When diplatinum silicide (P-62m) ([0001]–[1-100] shear strain: +3.38%) is calculated with hybrid DFT (HSE06), the theoretical E$_g$ is 0.0 eV. We ran EV93 on Sc$_4$SSe$_5$ (C2/m) and found that its theoretical E$_g$ is 0.0 eV. When WGaBr6 (F-43m) (on the lattice of WGaCl6) is calculated with DFT (r2SCAN), the theoretical E$_g$ is 0.0 eV. We ran DFT (LDA) on h-zirconium ruthenium phosphide (P-62m) and found that its theoretical E$_g$ is 0.0 eV. Experiment gives ZrRuP (P-62m) a band gap of 0 eV (a metal, no gap). We ran rVV10 on C$_6$H$_{22}$Cl$_4$N$_2$Sn (P-1) and found that its theoretical E$_g$ is 4.1 eV. When ScZr$_5$ (Cm) (at 1 GPa) is calculated with OFR2, the theoretical E$_g$ is 0.0 eV. We ran PBEsol+DMFT on Ti$_5$WRu$_4$ (P4/mmm) and found that its theoretical E$_g$ is 0.0 eV. We ran DFT (r2SCAN) on SrAuSn$_2$ (Cmcm) (uniaxial strain ε = -1% along [100]) and found that its theoretical E$_g$ is 0.0 eV. We ran DFT (LDA) on Cr$_3$Ni$_5$ (Cmmm) (remark: doubtful) and found that its theoretical E$_g$ is 0.0 eV. We ran SOGGA11 on HgPbSi₂P₄ (I4̄, #82) and found that its theoretical E$_g$ is 0.0 eV. We ran DFT (LDA) on Sc$_4$FeIr (P4/mmm) and found that its theoretical E$_g$ is 0.0 eV. When InGa$_6$P$_7$ (I-4m2) (under biaxial strain of +2% in the (110) plane) is calculated with hybrid DFT (HSE06), the theoretical E$_g$ is 2.0 eV. When CsRbRuCl4Br2 (I-4m2) is calculated with DFT (r2SCAN) (remark: doubtful: the run may have ended in a false, metastable or unconverged electronic or spin state), the theoretical E$_g$ is 0.0 eV. When MnGe3Te4 (R-3m) is calculated with hybrid DFT (HSE06), the theoretical E$_g$ is 0.4 eV. We ran GW (G0W0 from HSE06) on La2Si2O7 (C2/m) (at 10 GPa) and found that its theoretical E$_g$ is 7.1 eV. When BaIrPtO6 (P312) (+1% biaxial strain in the (0001) plane) is calculated with DFT (LDA), the theoretical E$_g$ is 0.0 eV. We ran PBE0-1/3 on chalcopyrite silver indium sulfide and found that its theoretical E$_g$ is 2.8 eV. As measured, it has a band gap of 1.87 eV (chalcopyrite, direct). When Ba2CdAs2 (Ibam) (+4.5% shear strain between [001] and [010]) is calculated with hybrid DFT (HSE06), the theoretical E$_g$ is 1.3 eV. We ran HSEsol on Sn$_9$Si$_7$ (P3m1) (at 6 GPa) and found that its theoretical E$_g$ is 0.0 eV. When Al$_2$O$_6$BrCl (R3m) (lattice fixed to that of Tl$_2$O$_6$BrCl) is calculated with DFT-PBEsol, the theoretical E$_g$ is 1.8 eV. We ran MN12-SX on Al$_2$NAs (Pmma) and found that its theoretical E$_g$ is 1.0 eV. We ran hybrid DFT (HSE06) on PtPdSi$_2$ (Fm-3m) and found that its theoretical E$_g$ is 0.0 eV. We ran DFT (r2SCAN) on Mn$_4$Fe$_2$GaSn (Pmmm) and found that its theoretical E$_g$ is 0.0 eV. We ran hybrid DFT (HSE06) on RbTlAg$_2$Te$_2$ (P-3m1) (lattice fixed to that of RbKAg$_2$Te$_2$) and found that its theoretical E$_g$ is 1.1 eV.